DFT results

- Sb4Te3 (No. 166): MS-B86bl formation energy from the elements -0.08 eV/atom
- GeCu2O4 (C2/c): HSE06 net magnetic moment μ 0.00 Bohr magnetons per atom
- CuPtBa2 (No. 38): r²SCAN density ρ 7.200 g/cc, avg. NN distance rNN 2.933 Å, a-axis length 4.563 Å, min. NN distance for Pt 2.631 Å
- Zn4RbAs3 (No. 123), +1% isotropic strain within the (001) plane: PBEsol (remark: doubtful: differences from other cells or methods may come from unequal k-meshes, smearings or other settings) lowest ω_opt(Γ) (< 0 if imaginary) 10.64 cm-1
- CuTa9 (No. 65), pressurized to 3 GPa: r²SCAN V/N 17.3 Å³ per atom
- SnMg2S2Te (No. 156): PET-MAD-S 1.6 (machine-learned potential) V/N 22.7 Å³ per atom
- RbCl2 (I4/mmm), -1.5% biaxial strain in the (110) plane: HSE06 a-axis length 4.597 Å, unit-cell edge length c 21.35 Å, density ρ 2.302 g/cc, avg. NN distance rNN 2.719 Å, smallest first-neighbour distance of chlorine 2.057 Å, maximum distance from Cl to its first-shell neighbors 2.853 Å
- Ga2NiCo2AuFe2 (No. 115): PBEsol V/N 12.2 Å³ per atom
- Sn2Au2Sr (No. 129): HISS+SOC (remark: doubtful) N(E) within ~0.2 eV of EF 0.346 states/eV per atom
- Al3Ni3Co2 (No. 38), pressurized to 7.5 GPa: PBEsol net magnetic moment μ 0.12 Bohr magnetons per atom
- GaCo2Fe (No. 225): HSE06 V/N 12.0 Å³ per atom; vs measured: volume = 11.80 Å³/atom (diffraction)
- 1T-palladium disulfide (No. 164): PBEsol N(E) within ~0.2 eV of EF 0.328 states/eV per atom, average vF 4.050 10⁵ m/s
- GaRh3 (No. 225): OFR2 N(E) within ~0.2 eV of EF 1.260 states/eV per atom, average vF 1.689 10⁵ m/s, spin polarization P close to the Fermi level -32.81 %, max. atomic spin moment ms 0.580 Bohr magnetons
- RuRb4O4 (No. 12), using the Cs4RuO4 cell parameters: PBEsol net magnetic moment μ 0.22 Bohr magnetons per atom
- Nb8CuNi3Ga12 (R-3m): PBEsol V/N 14.4 Å³ per atom
- ScCa3NSb2 (No. 71), under uniaxial strain of +1% in the [010] direction: HSEsol calculated bandgap energy 0.34 eV